First-principles data

compound & space group & case & functional & result & lab value \\
\hline
NaCrS$_2$O$_8$ & C2/m & - & PBE+U & lattice constant a 8.140 Å; unit-cell parameter b 5.200 Å; unit-cell parameter c 7.281 Å; β angle of the conventional unit cell 90.60 deg & a = 7.956, b = 5.112, c = 7.109 Å (on the paper's own axes) \\
ordered Ge$_{0.75}$Si$_{0.25}$ & C2/m & - & LDA & lattice constant a 13.04 Å; unit-cell parameter b 3.933 Å; unit-cell parameter c 6.806 Å; density ρ 4.754 g/cm3; mean distance to the closest neighbouring atom 2.391 Å; β angle of the conventional unit cell 100.1 deg & - \\
theta-aluminum oxide & C2/m & biaxially strained by +4.5% in the (001) plane & GGA-PBE & lattice constant a 12.46 Å; unit-cell parameter b 3.074 Å; unit-cell parameter c 5.585 Å; density ρ 3.273 g/cm3; mean distance to the closest neighbouring atom 1.824 Å; shortest O–neighbor distance in the first coordination shell 1.775 Å & Al2O3 (C2/m): a = 11.854, b = 2.904, c = 5.622 Å (neutron powder diffraction, on the paper's own axes); unstrained Al2O3 (θ, C2/m): density 3600 kg/m³ (approximate value) \\
HfNbZrTiO8 & I-4 & +1.2% biaxial strain in the (001) plane & GGA-PBE & lattice constant a 5.100 Å; unit-cell parameter c 10.43 Å; density ρ 6.594 g/cm3; mean distance to the closest neighbouring atom 1.966 Å; shortest O–neighbor distance in the first coordination shell 1.922 Å; maximum first-shell O–neighbour separation r$_{max}$ 2.284 Å & - \\